Calculations on Pb₁₈TiSiO₂₂ [I4, tetragonal] with HSE06+D3 yield a calculated VBM–CBM gap of 2.56 eV.
Calculations on Mg₂MoO₄ [Pbca, orthorhombic] with r²SCAN+U (remark: the magnetic order is undecided) yield a maximum on-site magnetic moment of 1.13 μ_B, a Js of 0.30 T and an E(lowest non-FM order) − E(FM) of 1 meV per magnetic atom.
With r²SCAN+rVV10, we obtain for a (010) slab of CdZn₂Se₃ [Cmc2₁, orthorhombic] an E_surf of 0.48 J/m^2.
Calculations on RbTb2Ag3Te5 [Cmcm] with r²SCAN+rVV10 yield a ΔHf of -1.04 eV/atom.
With r2SCAN, we obtain for Sc2AlSi2 [P4/mbm] a net spin moment of 0.00 μ_B/atom.
Calculations on Fe₂Be₃B [R3̄m, rhombohedral] with r2SCAN yield an atomic volume of 8.1 Å3/atom.
With HSE06, we obtain for CaSb₂Te₄ [R3̄m, rhombohedral] a calculated Eg (direct) of 0.88 eV.
With r2SCAN, we obtain for a (331) slab of Heusler Co₂ZrSn [Fm3̄m, cubic] an E_surf of 2.16 J/m^2.
With r2SCAN, we obtain for a (011) slab of Rh₄SiAs₃ [Pm, monoclinic] an E_surf of 1.08 J/m^2.
With r2SCAN, we obtain for Cu3CrSe4 [P-43m] a bulk modulus of 37 GPa.
With r2SCAN, we obtain for a (131̄) slab of Hf₂Ni₇ [C2/m, monoclinic] (non-spin-polarized) an E_surf of 2.52 J/m^2.
Calculations on KU₂O₆ [Fm3̄m, cubic] with r2SCAN yield an atomic volume of 16.8 Å3/atom.
With r²SCAN+rVV10, with faces that a learned potential relaxed and DFT didn't, we obtain for aluminium monosulfide [P6₃/mmc, hexagonal] (face: (2 1 3)) an E_form of a 5 nm particle from MLFF-relaxed slabs not re-relaxed in DFT of -0.927 eV/atom.
With r2SCAN, we obtain for a (213̄1) slab of Sc₄Ti₃SnO₁₄ [R3̄m, rhombohedral] (remark: perhaps lowered by a distortion) an E_surf of 0.93 J/m^2.
With HSE06, we obtain for Sc₂SnTe₄ [C2/m, monoclinic] a calculated Eg (direct) of 0.98 eV and a calculated band gap including spin-orbit coupling of 0.27 eV.
With r2SCAN, we obtain for a (011̄2) slab of MgHf₂Ni₉ [R3̄m, rhombohedral] an E_surf of 2.20 J/m^2.
With HSE06, we obtain for Y₂ScGa₃O₉ [P6₃cm, hexagonal] a net spin moment of 0.00 μ_B/atom.
Calculations on Nb₆Zn₇ [R3̄m, rhombohedral] with r2SCAN yield a density of 8.40 g/cm^3, a decomposition energy (negative if stable) of -17 meV atom⁻¹, a cohesive energy Ec of 3.97 eV/atom and a DOS(EF) of 0.35 per eV per atom.
Calculations on a (101̄) slab of CaY₂Te₄ [P2/m, monoclinic] with r2SCAN yield an E_surf of 0.40 J/m^2.
Calculations on B-type scandium sesquioxide with r2SCAN yield a modulus of rigidity of 85 GPa and a Young's modulus E of 221 GPa. In experiments on Sc2O3 (Ia-3), the shear modulus is 90.5 GPa (on a polycrystal) and the Young's modulus is 241.24 GPa (ceramic, transparent, low porosity).
With r2SCAN, we obtain for BaPdIn6 [P4/mmm] a ΔHf of -0.49 eV/atom.
With LDA, we obtain for NaHgGe [P2₁/c, monoclinic] a density of 7.48 g/cm^3, a decomposition energy (negative if stable) of 39 meV atom⁻¹ and a DOS(EF) of 0.17 per eV per atom.
With r2SCAN, we obtain for a (111) slab of Ti₂TaGe₂ [P4/mbm, tetragonal] a work function φ of 4.32 eV.
Calculations on Ba₅Ga₅Sn [P6̄m2, hexagonal] with r2SCAN yield a density of 5.59 g/cm^3, a decomposition energy (negative if stable) of 9 meV atom⁻¹, a cohesive energy Ec of 3.11 eV/atom and a DOS(EF) of 0.37 per eV per atom.